Crystal; Symmetry; Functional; Result; measured
Heusler Ni2NbGa; -; LAK; lattice parameter along the a axis 6.016 Å; a = 5.956 Å (experimental value quoted from Waki et al.)
terbium tetraboride; P4/mbm; vdW-DF-cx; "lattice parameter along the a axis 7.099 Å; c-axis length 4.014 Å"; a = 7.119, c = 4.029 Å (295 K, synchrotron powder XRD)